First-principles data

Within r2SCAN+rVV10, Sn5S2Se8 (C2/m) is found to have a calculated VBM–CBM gap of 0.98 eV. In the lab, SnS0.4Se1.6 (alloy, P-3m1) shows an optical gap of 1.41 eV (300 K, piezoreflectance).
Within DFT (PBEsol), L12 Cu3Ag (Pm-3m) is found to have a calculated VBM–CBM gap of 0.00 eV.
LiNbRu₂ (Fm3̄m, No. 225) (lattice parameters set to NbRu₂Zn values) was studied in r2SCAN-L, where its calculated VBM–CBM gap equals 0.00 eV.
NiTiZn₅ (P4/mmm, No. 123) (under biaxial strain of +2.4% in the (001) plane) was studied in WC, where its calculated VBM–CBM gap equals 0.00 eV.
Sc6AsP4Bi (C2/m) (on the lattice of Y6AsP4Bi) was studied in HSE06 hybrid DFT, where its calculated VBM–CBM gap equals 0.00 eV.
Within r2SCAN+rVV10, CSe₂ (P4₂/mnm, No. 136) (initial symmetry P42/mnm) is found to have a calculated VBM–CBM gap of 2.38 eV.
C₄H₉N₇ (P2₁/m, No. 11) (at p = 4 GPa) was studied in HSE06+D3(BJ), where its calculated VBM–CBM gap equals 6.17 eV.
Within r2SCAN meta-GGA, Nb₄Ni₃ (P6/mmm, No. 191) is found to have a calculated VBM–CBM gap of 0.00 eV.